According to PBEsol+DMFT, GdCoGa2 [Cmmm] (remark: 4f levels left out) has a computed energy band gap of 0.0 eV. At the rev-vdW-DF2 level, Cl1 Ho1 S1 [Pmmn, no. 59] (-0.75% uniaxial strain along [001]) (remark: doubtful) shows a strain energy of 0.233 meV per atom. Experimentally, unstrained ZnPo (F-43m) has a volume of 31.39 Å³/atom (diffraction). According to HSE06 hybrid DFT, ZnPo (zinc polonide) [P63mc, no. 186] (+1% biaxial strain in the (0001) plane) has an average volume per atom of 32 Å³/atom. At the MACE-MPA-0+D3(BJ) (machine-learned potential) level, Au1 Ge1 In1 S4 [I-4, no. 82] shows an elastic constant C44 of 5.74 GPa, a Poisson's ratio (Voigt–Reuss–Hill average) of 0.412, a v_L (polycrystal) of 3.202 km/s, a v_t (polycrystal) of 1.238 km/s and a Debye temperature from elastic constants of 145.9 K.